First-principles data

crystal, symmetry, case, lab value, theory, remark, result
Y9In3O2, P-3m1, +3.6% shear strain between [11-20] and [1-100], -, r2SCAN, -, computed bandgap energy 0.00 eV
SrCu₂GeSb₂, #164, -, -, PBEsol, -, formation enthalpy -0.24 eV per atom
Pb₂Te₃, #1, -, -, PBEsol, -, direction-averaged hole mass m_h (harmonic mean) 0.227 mₑ
cubic Laves phase LaAl2, Fd-3m, -, -, r2SCAN+rVV10, -, mean atomic volume 22.2 Å³/atom
Zn₃PbHg₂S₆, #1, -, -, AM05, -, conduction-band effective mass 0.25 mₑ
LaHgGa₂Al₄, #123, -, -, MACE-MPA-0 (machine-learned potential), doubtful: it relaxed to a cell whose proportions differ from the given one's by over 8%, bulk modulus B_0 72 GPa
PbBi2Te2Se2, P2/m, -1.5% uniaxial strain along [100], -, rev-vdW-DF2, doubtful: the gap is so narrow that the bands may be inverted, conduction-band effective mass 0.13 mₑ
Ca₂HfNb₃Ir₄, #21, -, -, MACE-MPA-0 (machine-learned potential), without LO-TO splitting, highest optical phonon frequency at Γ 226 cm-1
SbAsSe₄, #2, -, -, r2SCAN+D3(BJ), doubtful, direction-averaged hole mass m_h (harmonic mean) 1.054 mₑ
ordered NiSe₁.₅S₀.₅, #12, "C2/m chemical order, 33% hetero-pairs", -, r2SCAN+D3(BJ), -, mean atomic volume 17.2 Å³/atom
Zr₄Ni₅Au₃Sn₄, #215, -, -, PBEsol, -, mean atomic volume 16.8 Å³/atom
Sr2CaMgCl8, Cmmm, +2% biaxial strain in the (100) plane, -, TM, -, elastic strain energy 4.702 meV atom⁻¹; direction-averaged in-plane stress σ_ip (positive for tension) 1.391 GPa
As₂S₂Se, #160, under biaxial strain of -0.5% in the (0001) plane, -, HSE06+D3, -, computed min. direct gap 1.267 eV; elastic strain energy 0.508 meV atom⁻¹; direction-averaged in-plane stress σ_ip (positive for tension) -0.760 GPa
ordered YCo₄Si₀.₅Ge₀.₅, #71, -, -, r2SCAN, -, formation enthalpy -0.27 eV per atom
C34H16, P21/c, -2.25% biaxial strain in the (001) plane, -, SCC-DFTB+LJ (tight binding), -, conduction-band effective mass 6.25 mₑ
Co5Ni3, Cmmm, "+2.25% uniaxial strain along [100], other dimensions held", -, PBEsol, -, computed bandgap energy 0.00 eV
beta-gallium selenide, #194, +2% strain applied along the [112̄0] axis, -, HSE06+D3, -, average strain perpendicular to the loading direction -0.603 %
VRhCoIr, #47, -, -, PBEsol+DMFT, -, largest local d moment surviving at long times in the paramagnet 0.207 Bohr magnetons; largest instantaneous d-electron local moment 1.824 Bohr magnetons; quasiparticle mass renormalization 1.284
Cd₅MnPt₆, #71, -, -, HSE06, -, mean atomic volume 16.8 Å³/atom
Mg2CdCl6, C2/m, -, -, HSE06+D3, -, mass per unit volume 2.894 g/cm3; mean nearest-neighbour distance 2.515 Å; length of lattice vector a 16.03 Å; length of lattice vector b 3.702 Å; cell length c 7.401 Å; conventional unit-cell parameter β 102.4 deg
Ru₅Pt₄Mn, #123, -, -, MACE-MPA-0 (machine-learned potential), not the ground state, bulk modulus B_0 277 GPa
C₂H₆Zn, #14, at 0.5 GPa, "C2H6Zn (P21/c) at ambient pressure: volume = 10.61 Å³/atom (150 K, diffraction)", r2SCAN+D3(BJ), -, mean atomic volume 8.8 Å³/atom
Cs4Tl4Te4SeS, P-1, "-2.25% biaxial strain in the (001) plane, other dimensions held", -, HSE06, -, computed bandgap energy 0.00 eV
IBr₃, #2, at 4 GPa, -, LDA, doubtful, conduction-band effective mass 0.23 mₑ
WSSe, Pm, +1.5% uniaxial strain along [001], -, rev-vdW-DF2, doubtful, conduction-band effective mass 0.51 mₑ
C14H16Cl2N2O6, P-1, -, -, r2SCAN+D3(BJ), doubtful, direction-averaged hole mass m_h (harmonic mean) 5.450 mₑ
Ca₈Te₃SeF₈, #12, in the unit cell of Ca₈Te₃SeH₈, -, r2SCAN, -, computed bandgap energy 2.33 eV
ZrMnZn₃Hg, #160, +2.4% strain applied along the [0001] axis, -, WC, -, electronic density of states near the Fermi level (within about 0.2 eV) 0.485 states/eV per atom; spin polarisation in the vicinity of the Fermi level -31.65 %; largest single-site spin moment (m_max) 2.554 Bohr magnetons
CaSbO3, R-3, +1.5% shear strain between [11-20] and [0001], -, PBE0, -, computed bandgap energy 3.25 eV
SrMgAl₃, #119, -, -, r2SCAN, -, bulk modulus B_0 52 GPa
Sr₃Sc₄O₉, #146, -, -, BEEF-vdW, -, computed bandgap energy 3.95 eV
Cr₅Ir, #123, -, -, LDA, -, electronic density of states near the Fermi level (within about 0.2 eV) 1.063 states/eV per atom; spin polarisation in the vicinity of the Fermi level 2.45 %